Calculations on C54 TiSi2 (Fddd) (at a pressure of 3 GPa) with PBEsol yield a lattice constant a of 4.731 Å, a lattice constant b of 8.121 Å, a lattice constant c of 8.454 Å, a density of 4.255 g/cm³, a mean distance to the nearest neighbour of 2.509 Å and a shortest distance from Si to its first shell of neighbours of 2.503 Å. As measured, TiSi2 (Fddd) has a = 4.8, b = 8.27, c = 8.55 Å (quoted from Rosenkranz and Frommeyer, on the paper's own axes). As measured, TiSi2 (Fddd) at ambient pressure has a density of 4.1 g/cm³. With PBEsol, we obtain for MgSnN2 (R3m) (at 3 GPa) a lattice constant a of 3.375 Å, a lattice constant c of 16.67 Å, a density of 5.181 g/cm³, a mean distance to the nearest neighbour of 2.031 Å and a mean distance from the Mg site to its 4 nearest neighbours of 2.064 Å. With PET-MAD-S 1.6 (machine-learned potential), we obtain for tetragonal ordered Si0.5Ge0.5 (I-4m2) a formation energy of 0.44 eV per atom. Calculations on tetragonal MoHfO5 (I4mm) (using the VMoO5 cell parameters) with r2SCAN yield a calculated smallest direct gap of 1.459 eV. With PBE, we obtain for trigonal Nb6Zr2C3N5 (P3m1) (-1.5% equibiaxial strain in (0001)) a density of states within about 0.4 eV of the Fermi level of 0.496 states/eV per atom, an energy relative to the unstrained cell of 8.367 meV/atom and a mean in-plane stress, positive in tension of -7.846 GPa. Calculations on monoclinic Hg2CdTe3 (C2) with PBE0@PBE yield a calculated band gap of 1.40 eV. With PET-MAD-S 1.6 (machine-learned potential), we obtain for rhombohedral WTiCu2O6 (R-3) a bulk modulus of 213 GPa. Calculations on Mg2SnZnO4 (I4mm) (at 6 GPa) with AM05 yield a calculated band gap of 1.77 eV.